1. ordered K0.2Li0.8Br in I-4: r2SCAN+rVV10 cell volume per atom 27.8 Å3/atom
2. Ba(OH)2·H2O in Pmc21: r2SCAN+rVV10 cell volume per atom 10.4 Å3/atom
3. LiSrAuC4 in C2: r2SCAN meta-GGA cell volume per atom 17.9 Å3/atom
4. Na3MoCl6 in P-31c: DFT (PBE) cell volume per atom 26.0 Å3/atom; vs measured: volume = 25.05 Å³/atom (293 K, diffraction)
5. Na2AgI4 in Cm: r2SCAN+rVV10 cell volume per atom 34.5 Å3/atom
6. Rb2HfTeO6 in Fm-3m: r2SCAN meta-GGA cell volume per atom 13.3 Å3/atom
7. BaUO3 in Imma: r2SCAN meta-GGA cell volume per atom 17.2 Å3/atom
8. LuAlF6 in Fm-3m: PBE0 cell volume per atom 15.3 Å3/atom
9. cubic ZrOS, no spin: r2SCAN+rVV10 cell volume per atom 15.5 Å3/atom; vs measured: ZrOS (P213): volume = 15.40 Å³/atom (diffraction)
10. Mg2NiIrO6 in P-1: r2SCAN+U cell volume per atom 10.8 Å3/atom
11. BaSb2 in P21/m: r2SCAN meta-GGA cell volume per atom 36.2 Å3/atom
12. RbCaAs in P4/nmm: r2SCAN+rVV10 cell volume per atom 34.4 Å3/atom
13. LaHSe in P-6m2: r2SCAN+rVV10 cell volume per atom 19.8 Å3/atom
14. Rb4Fe3Cl12 in I4/mmm: HSE06 hybrid DFT cell volume per atom 27.3 Å3/atom
15. KMo2Se4 in Pmm2: r2SCAN meta-GGA cell volume per atom 24.4 Å3/atom
16. Ba7BrClF12 in P-6: r2SCAN meta-GGA cell volume per atom 19.7 Å3/atom
17. CaSmAlO4 in I4mm: r2SCAN+rVV10 cell volume per atom 11.4 Å3/atom
18. PbSe in I41/amd: r2SCAN+rVV10 cell volume per atom 28.5 Å3/atom; vs measured: PbSe (Fm-3m): volume = 28.45 Å³/atom (120 K, diffraction)
19. WO3 in P4/nmm: r2SCAN meta-GGA cell volume per atom 14.0 Å3/atom; vs measured: volume = 13.83 Å³/atom (diffraction)
20. WOsB6 in Imm2: DFT (PBE) cell volume per atom 8.6 Å3/atom
21. Rh3TlB in Pm-3m: r2SCAN meta-GGA cell volume per atom 14.2 Å3/atom
22. BaGa2Te4 in P4/nbm: r2SCAN+rVV10 cell volume per atom 34.7 Å3/atom
23. Ca2RuO3I in Cmcm: r2SCAN+rVV10 cell volume per atom 15.8 Å3/atom
24. Ba3Mn2RuO9 in R3m: r2SCAN+U cell volume per atom 13.3 Å3/atom
25. MnInO3 in P63/mmc: DFT (PBE) cell volume per atom 11.9 Å3/atom
26. CsZnAlAs2 in I-4m2: r2SCAN+rVV10 cell volume per atom 25.6 Å3/atom
27. ZnMn2Se4 in I-4: r2SCAN meta-GGA cell volume per atom 24.5 Å3/atom
28. Mg5Ti3Ni2 in P4/mmm: DFT (PBE) cell volume per atom 18.4 Å3/atom
29. Li4Cu2Se3 in C2/m: r2SCANh cell volume per atom 16.9 Å3/atom
30. Na2TcI6 in P-31m: r2SCAN+rVV10 cell volume per atom 35.1 Å3/atom
31. HgNb2O6 in Pbcn: r2SCAN meta-GGA cell volume per atom 12.8 Å3/atom
32. CsHg4Bi3 in P4/mmm: DFT (PBE) cell volume per atom 35.1 Å3/atom